Calculated properties

With HSE, we obtain for Pb2CdS3 (I4/mmm) (+1% biaxial strain in the (110) plane) a theoretical lowest direct band-gap energy E<sub>dir</sub> of 1.583 eV, a strain energy of 1.577 meV per atom and a mean biaxial stress (tension positive) of 0.981 GPa.

Calculations on monoclinic Sr<sub>6</sub>TeS<sub>4</sub>Se (C2/m) (at 1.5 GPa) with HSE yield a theoretical lowest direct band-gap energy E<sub>dir</sub> of 3.279 eV and a directional harmonic mean hole mass ⟨1/m<sub>h</sub>*⟩⁻¹ of 0.501 mₑ.

Calculations on orthorhombic C<sub>8</sub>O<sub>4</sub>Se<sub>2</sub> (Pnnm) (at 1 GPa) with revM11 yield a theoretical lowest direct band-gap energy E<sub>dir</sub> of 7.049 eV.

With HSE06+D3(BJ), we obtain for monoclinic HfSSe (C2/m) (at 1.5 GPa) a theoretical lowest direct band-gap energy E<sub>dir</sub> of 1.372 eV.

Calculations on fcc Ar (Fm-3m) (at 2 GPa) with HSE06+D3 yield a theoretical lowest direct band-gap energy E<sub>dir</sub> of 10.61 eV. In the lab, Ar (fcc, Fm-3m) at ambient pressure shows a band gap of 14.19 eV.

With LDA, we obtain for rhombohedral ZnAlAsSe (R3m) a theoretical lowest direct band-gap energy E<sub>dir</sub> of 1.230 eV.

With HSE, we obtain for trigonal Ga<sub>2</sub>AlPAs<sub>2</sub> (P3m1) a theoretical lowest direct band-gap energy E<sub>dir</sub> of 1.953 eV.

With LDA, we obtain for monoclinic C<sub>10</sub>H<sub>18</sub> (P2<sub>1</sub>/c) (at 2 GPa) a theoretical lowest direct band-gap energy E<sub>dir</sub> of 6.060 eV.

With HSE, we obtain for trigonal Mg<sub>4</sub>Zn<sub>4</sub>S<sub>7</sub>Se (P3m1) (+3% biaxial strain in the (10-10) plane, other dimensions held) a theoretical lowest direct band-gap energy E<sub>dir</sub> of 2.751 eV, a strain energy of 17.37 meV per atom and a mean biaxial stress (tension positive) of 3.991 GPa.

Calculations on kyanite (Al<sub>2</sub>SiO<sub>5</sub>) (P-1) (+2% biaxial strain in the (001) plane) with SCAN (remark: doubtful: a label or description may not fit the structure that was computed) yield a theoretical lowest direct band-gap energy E<sub>dir</sub> of 6.369 eV. When unstrained Al2SiO5 (kyanite, P-1) is measured, the band gap is 9.4 eV (300 K, normal-incidence specular reflectance).

Calculations on rhombohedral MoH<sub>3</sub>F<sub>3</sub> (R3m) (at 12 GPa) with HSE06+D3 yield a theoretical lowest direct band-gap energy E<sub>dir</sub> of 4.817 eV and a directional harmonic mean hole mass ⟨1/m<sub>h</sub>*⟩⁻¹ of 1.505 mₑ.

Calculations on triclinic TiTeSe<sub>4</sub>O<sub>12</sub> (P-1) with HSE yield a theoretical lowest direct band-gap energy E<sub>dir</sub> of 3.102 eV.

Calculations on tetragonal KRbCu<sub>2</sub>C<sub>4</sub> (P4/mmm) with HSE yield a theoretical lowest direct band-gap energy E<sub>dir</sub> of 3.227 eV and a 50th-percentile optical transition energy of 5.871 eV.

Calculations on orthorhombic AgCd<sub>2</sub>GaS<sub>4</sub> (Pmn2<sub>1</sub>) with GGA-PBEsol yield a theoretical lowest direct band-gap energy E<sub>dir</sub> of 1.022 eV. In experiments on it, the band gap is 2.15 eV (300 K).

With GW (G₀W₀@r2SCAN), we obtain for monoclinic C<sub>4</sub>H<sub>10</sub>F<sub>4</sub>GeS<sub>2</sub> (P2<sub>1</sub>/c) a theoretical lowest direct band-gap energy E<sub>dir</sub> of 7.885 eV.

With HLE17, we obtain for a sheet of Ge2SeTe a theoretical lowest direct band-gap energy E<sub>dir</sub> of 1.118 eV.

Calculations on NaSbO3 (Cmcm) (-2% uniaxial strain along [010]) with r²SCAN yield a theoretical lowest direct band-gap energy E<sub>dir</sub> of 1.740 eV. In the lab, unstrained NaSbO3 (ilmenite, R-3) shows a band gap of 3.6 eV.

With SCAN0, we obtain for AlAsO4 (C2221) a theoretical lowest direct band-gap energy E<sub>dir</sub> of 7.477 eV.

Calculations on monoclinic Sr<sub>2</sub>HfPtO<sub>6</sub> (C2/m) with HSE03 yield a theoretical lowest direct band-gap energy E<sub>dir</sub> of 3.307 eV.

Calculations on In2BAl5N8 (Cm) with GGA-PBEsol yield a theoretical lowest direct band-gap energy E<sub>dir</sub> of 2.083 eV.

With HSE, we obtain for orthorhombic Ga<sub>2</sub>AlAs<sub>3</sub> (Cmc2<sub>1</sub>) (-0.5% uniaxial strain along [100]) a theoretical lowest direct band-gap energy E<sub>dir</sub> of 1.780 eV, a strain energy of 0.248 meV per atom and a σ<sub>uniaxial</sub> (tensile > 0) of -0.618 GPa.

With GGA-PBEsol, we obtain for 2H-barium nickelate (#194) (under biaxial strain of -2% in the (0001) plane) a theoretical lowest direct band-gap energy E<sub>dir</sub> of 1.065 eV.

With evGW0@r2SCAN, we obtain for trigonal SnPt<sub>2</sub>S<sub>3</sub>Se<sub>3</sub> (P3m1) (-2.4% biaxial strain in the (0001) plane, other dimensions held) a theoretical lowest direct band-gap energy E<sub>dir</sub> of 1.773 eV.

With LDA, we obtain for rhombohedral S (R-3) (at 2 GPa) a theoretical lowest direct band-gap energy E<sub>dir</sub> of 1.881 eV.

With rev-vdW-DF2, we obtain for trigonal HfSn<sub>4</sub>Se<sub>10</sub> (P-3m1) (-1% biaxial strain in the (0001) plane) a theoretical lowest direct band-gap energy E<sub>dir</sub> of 0.727 eV.

Calculations on post-aragonite CaCO<sub>3</sub> (at 6 GPa) with AM05 yield a theoretical lowest direct band-gap energy E<sub>dir</sub> of 4.420 eV.

Calculations on ferroelectric orthorhombic ZrO<sub>2</sub> (-1.5% biaxial strain in the (010) plane) with MS1 yield a theoretical lowest direct band-gap energy E<sub>dir</sub> of 4.610 eV. In the lab, unstrained ZrO2 (monoclinic, P21/c) shows a smallest direct gap of 5.3 eV (electron energy loss spectroscopy).

With B3PW91, we obtain for monoclinic Sn<sub>2</sub>H<sub>2</sub>Cl<sub>4</sub> (P2<sub>1</sub>/c) a theoretical lowest direct band-gap energy E<sub>dir</sub> of 4.702 eV.

Calculations on Rb2TeCl4Br2 (I4/mmm) (-0.8% uniaxial strain along [110]) with HSE yield a theoretical lowest direct band-gap energy E<sub>dir</sub> of 3.327 eV and a directional harmonic mean hole mass ⟨1/m<sub>h</sub>*⟩⁻¹ of 1.410 mₑ.

Calculations on monoclinic YSc<sub>4</sub>GaN<sub>6</sub> (P2/m) with r²SCAN yield a theoretical lowest direct band-gap energy E<sub>dir</sub> of 0.715 eV.

Calculations on rhombohedral MgCd<sub>3</sub>S<sub>4</sub> (R3m) with mBJ yield a theoretical lowest direct band-gap energy E<sub>dir</sub> of 2.850 eV.

With r2SCAN0, we obtain for SnGeSTe (Pm) (-1.5% uniaxial strain along [010]) a theoretical lowest direct band-gap energy E<sub>dir</sub> of 1.803 eV.